Computed values

tetragonal MgGa₂GeN₄ (I4̄), neutral Ge(Mg), 32-atom cell / DFT (PBEsol) / calculated widest gap near the Fermi level: 1.528 eV / calculated gap between filled and empty levels: 0.000 eV
orthorhombic ordered Sn₀.₅Si₀.₅O₂ (Cmmm), neutral Oᵢ, 24-atom cell / PBE0@PBE / calculated widest gap near the Fermi level: 4.972 eV / calculated gap between filled and empty levels: 4.972 eV
tetragonal ordered MgSe₀.₂₅Te₀.₇₅ (P4̄m2) / r2SCAN meta-GGA / calculated widest gap near the Fermi level: 2.784 eV / calculated gap between filled and empty levels: 2.784 eV
trigonal HgZn₃S₃Se (P3m1), Li(Hg), 1 in 4 / PBE+D3(BJ) / calculated widest gap near the Fermi level: 0.643 eV / calculated gap between filled and empty levels: 0.000 eV
rock-salt barium selenide (Fm3̄m), neutral Vac(Se), 32-atom cell / HSE03 / calculated widest gap near the Fermi level: 1.440 eV / calculated gap between filled and empty levels: 0.000 eV / net spin moment of the cell: 2 μB / largest spin moment on one atom: 0.020 μB [measured: undoped BaSe (NaCl type, Fm-3m): band gap 3.42 eV (single crystal, 2 K, indirect, X conduction band to Gamma valence band)]
w-boron nitride (P6₃mc), neutral Hᵢ, under +2.4% of biaxial strain in the (0001) plane, 48-atom cell / DFT (PBE) / calculated widest gap near the Fermi level: 2.779 eV / calculated gap between filled and empty levels: 1.038 eV [measured: undoped BN (hexagonal, P63/mmc): band gap 6.0 eV]
rhombohedral CaS (calcium sulphide) (R3̄m), As(S), under +1.2% of biaxial strain in the (111) plane, 1 in 16 / HSE06@PBE / calculated widest gap near the Fermi level: 1.922 eV / calculated gap between filled and empty levels: 0.906 eV / net spin moment of the cell: 1 μB / largest spin moment on one atom: 0.247 μB [measured: undoped CaS (Fm-3m): band gap 4.41 eV]
trigonal ordered GaTe₀.₂₅Se₀.₇₅ (P3m1) / r²SCAN+D3(BJ)-ATM / calculated widest gap near the Fermi level: 0.963 eV / calculated gap between filled and empty levels: 0.963 eV
monoclinic ordered InP₀.₈As₀.₂ (Cm) / HSEsol / calculated widest gap near the Fermi level: 1.027 eV / calculated gap between filled and empty levels: 1.027 eV
trigonal GaAl₅N₆ (P3m1) / DFT (PBE) / calculated widest gap near the Fermi level: 3.264 eV / calculated gap between filled and empty levels: 3.264 eV
rhombohedral CdZnSi₂O₆ (R3), neutral Vac(Si) (site 2 of 2), 40-atom cell / r2SCAN meta-GGA / calculated widest gap near the Fermi level: 2.866 eV / calculated gap between filled and empty levels: 0.000 eV
monoclinic LaYNb₂O₈ (C2) / HSE06@PBE / calculated widest gap near the Fermi level: 5.718 eV / calculated gap between filled and empty levels: 5.718 eV
tetragonal GeSe₂ (germanium diselenide) (I4̄2d), Cl(Se), 1 in 16 / DFT (PBE) / calculated widest gap near the Fermi level: 0.881 eV / calculated gap between filled and empty levels: 0.151 eV [measured: undoped GeSe2 (amorphous): optical gap 2.2 eV (optical absorption)]
trigonal GeBi₃SbTe₇ (P3m1), neutral Teᵢ, 36-atom cell / HSEsol / calculated widest gap near the Fermi level: 0.670 eV / calculated gap between filled and empty levels: 0.670 eV
T2-MgAl2C2 (P-3m1) / HSE06 hybrid DFT / calculated widest gap near the Fermi level: 2.590 eV / calculated gap between filled and empty levels: 2.590 eV
trigonal Mg₃SSe₂ (P3m1) / HSE06+D3(BJ) / calculated widest gap near the Fermi level: 3.583 eV / calculated gap between filled and empty levels: 3.583 eV
monoclinic GaAl₂N₃ (Cm) / HSE06@PBE / calculated widest gap near the Fermi level: 4.683 eV / calculated gap between filled and empty levels: 4.683 eV [measured: GaAl2N3 (alloy, P63mc): band gap 4.87 eV (film, optical transmittance and reflectance)]
orthorhombic In₃P₂As (Imm2), Si(As), 20% Si / r2SCAN meta-GGA / calculated widest gap near the Fermi level: 0.663 eV / calculated gap between filled and empty levels: 0.000 eV
rhombohedral SbNiO₃ (R3), Cl(O) (site 2 of 2), 1 in 24 / r2SCAN meta-GGA / calculated widest gap near the Fermi level: 1.217 eV / calculated gap between filled and empty levels: 1.217 eV
tetragonal Sc₂CdS₄ (I4₁/amd) / HSE03 / calculated widest gap near the Fermi level: 1.728 eV / calculated gap between filled and empty levels: 1.728 eV [measured: Sc2CdS4 (spinel, Fd-3m): optical gap 2.3 eV (optical absorption)]
orthorhombic ZnInAlO₄ (Imma), Ni(In), 1 in 4 / r²SCAN+rVV10 / calculated widest gap near the Fermi level: 0.589 eV / calculated gap between filled and empty levels: 0.271 eV
beta-GaAlO₃ / r²SCAN+D3(BJ) / calculated widest gap near the Fermi level: 4.304 eV / calculated gap between filled and empty levels: 4.304 eV [measured: GaAlO3 (alloy, R-3c): band gap 6.45 eV (film, XPS energy-loss onset)]
rhombohedral BaPbF₆ (barium hexafluoroplumbate) (R3̄m), neutral Fᵢ, under +1.6% of biaxial strain in the (0001) plane, 24-atom cell / HSE06@PBE / calculated widest gap near the Fermi level: 4.308 eV / calculated gap between filled and empty levels: 1.374 eV / net spin moment of the cell: 1 μB / largest spin moment on one atom: 0.292 μB
trigonal ordered Mg₀.₂₅Zn₀.₇₅O (P3m1), neutral Vac(Zn) (site 4 of 6), 48-atom cell / HSEsol (remark: doubtful: the moment doesn't fit the electron count, so bands are partly filled on this k-mesh) / calculated widest gap near the Fermi level: 1.872 eV / calculated gap between filled and empty levels: 0.000 eV / net spin moment of the cell: 0.516 μB / largest spin moment on one atom: 0.338 μB [measured: Mg0.25Zn0.75O (alloy, P63mc): band gap 3.83 eV (film, optical absorption)]
trigonal ordered ZnS₀.₅Se₀.₅ (P3m1), As(Se), under +3% of biaxial strain in the (0001) plane, 11.1% As / B3LYP (remark: doubtful: the step to a band edge, which was taken from another method's bands, may not hold here) / calculated widest gap near the Fermi level: 1.667 eV / calculated gap between filled and empty levels: 0.777 eV
tetragonal ordered Hf₀.₅Zr₀.₅O₂ (P4̄m2), F(O) (next to 2 Hf), 1 in 16 / DFT (PBE) / calculated widest gap near the Fermi level: 4.261 eV / calculated gap between filled and empty levels: 0.000 eV
orthorhombic LiHS (lithium hydrogen sulfide) (Pcca), neutral Vac(H) (site 2 of 2), 48-atom cell / HSE06 hybrid DFT / calculated widest gap near the Fermi level: 3.104 eV / calculated gap between filled and empty levels: 1.565 eV / net spin moment of the cell: 1 μB / largest spin moment on one atom: 0.510 μB
orthorhombic MgNiF₄ (Cmmm) / HSEsol (remark: doubtful) / calculated widest gap near the Fermi level: 5.851 eV
trigonal Zn₃SSeTe (P3m1) / DFT (PBEsol) / calculated widest gap near the Fermi level: 0.324 eV / calculated gap between filled and empty levels: 0.324 eV
LiNbO3-type zinc metastannate / PBE+U / calculated widest gap near the Fermi level: 1.802 eV / calculated gap between filled and empty levels: 1.802 eV [measured: band gap 3.4 eV]
monoclinic ScBi₂SbTe₆ (Cm) / r²SCAN0 / calculated widest gap near the Fermi level: 1.471 eV / calculated gap between filled and empty levels: 1.471 eV
In4AsP3 (P-43m) / HSE06 hybrid DFT / calculated widest gap near the Fermi level: 1.110 eV / calculated gap between filled and empty levels: 1.110 eV